We ran r²SCAN+rVV10 on Rb2Zn2SbAs (Pmmn) and found that its calculated band gap is 0.62 eV.
We ran r2SCAN meta-GGA on Pt15Zn13Al4 (No. 99) and found that its ρ is 14.16 g/cm³, its formation energy with respect to competing phases is 37 meV/atom, its cohesive energy (E_coh) is 4.41 eV per atom and its electronic density of states at the Fermi level N(EF) is 0.25 per eV per atom.
When chalcopyrite Ga0.5Al0.5As (No. 122) is calculated with r²SCAN+rVV10, the cell volume per atom is 22.6 Å3/atom.
When Li4CdTe3 (C2221) is calculated with r²SCAN+rVV10, the ρ is 4.20 g/cm³, the formation energy with respect to competing phases is 47 meV/atom and the cohesive energy (E_coh) is 2.88 eV per atom.
When In3SbSe3 (No. 62) is calculated with r²SCAN+rVV10, the cell volume per atom is 27.8 Å3/atom.
We ran HSE06 without dispersion (on r²SCAN+D4's structures) on SbAsSeS2 (No. 14) (scheme: MBD-FI, parts: layers) and found that its exfoliation energy per unit area from dispersion-uncorrected HSE06 is 0.9 meV/Å².
We ran r2SCAN meta-GGA on CsU2Pt4 (No. 71) and found that its maximum atomic magnetic moment μ_max is 2.11 μB, its saturation magnetization is 0.00 T, its magnitude of the spin polarization at the Fermi level is 0.00 % and its magnetic energy difference ΔE = E_other − EFM (lowest-energy other order) is -39.7 meV per magnetic atom.
When ZnHfN2 (No. 156) is calculated with r²SCAN for the defects, against the other code's G0W0 band edges, the p-type doping limit above the G0W0 VBM is 1.39 eV and the depth of the n-type pinning level below the G₀W₀ quasiparticle CBM is 0.91 eV.
We ran r²SCAN+U+rVV10 on TaVO5 (No. 14) and found that its calculated minimum vertical gap between the valence and conduction bands is 2.13 eV.
When ordered InSb0.25P0.75 (No. 121) is calculated with evGW0 from r²SCAN, the lowest direct quasiparticle bandgap at the evGW₀ level is 0.99 eV.
When TiO2 (Cmcm) is calculated with r2SCAN meta-GGA, the total magnetic moment per atom is 0.00 μ_B/atom.
We ran HSE06 hybrid DFT on LiMgNiZn3 (No. 186) and found that its total magnetic moment per atom is 0.00 μ_B/atom.
When zinc-blende cobalt monoselenide is calculated with r²SCAN+rVV10, the cell volume per atom is 20.7 Å3/atom. In the lab, CoSe (P63/mmc) shows a volume of 15.12 Å³/atom (diffraction).
When La2ThO3Te2 (No. 129) is calculated with r2SCAN meta-GGA, the modulus of rigidity (G) is 27 GPa and the Young's modulus is 69 GPa.
When RbKBiNbO6 (Pc) is calculated with HSE06 hybrid DFT, the calculated minimum vertical gap between the valence and conduction bands is 0.64 eV and the calculated band gap including spin-orbit coupling is 0.68 eV.
When Ag4PbMg13In2Te20 (No. 82) is calculated with HSE06 hybrid DFT, the calculated band gap including spin-orbit coupling is 0.75 eV.
We ran r2SCAN meta-GGA on Sm2Ru2Sn (No. 15) and found that its modulus of rigidity (G) is 38 GPa and its Young's modulus is 101 GPa.
When CsLiGa2Te2Se2 (No. 119) is calculated with r²SCAN+rVV10, the cell volume per atom is 29.0 Å3/atom.
When Eu4Hf13N21 (No. 12) is calculated with DFT (PBEsol), the formation enthalpy is -1.70 eV per atom.
We ran DFT (PBEsol) on titanium(II) telluride (TiTe) (No. 187) and found that its ρ is 7.14 g/cm³, its formation energy with respect to competing phases is 48 meV/atom and its electronic density of states at the Fermi level N(EF) is 0.24 per eV per atom.
We ran r²SCAN+U on CrSb2O6 (No. 15) and found that its total magnetic moment per atom is 0.00 μ_B/atom.
When the (110) surface of Mg2Ta2Mo3N8 (No. 63) is calculated with r2SCAN meta-GGA, the specific surface energy is 2.58 J/m^2.
We ran r²SCAN+rVV10 on Na3Al2H6F3 (P63/m) and found that its ρ is 1.32 g/cm³, its formation energy with respect to competing phases is 126 meV/atom and its cohesive energy (E_coh) is 3.21 eV per atom.
We ran r²SCAN+rVV10 on Cs4Sb4TeSe4S3 (P-1) and found that its total magnetic moment per atom is 0.00 μ_B/atom.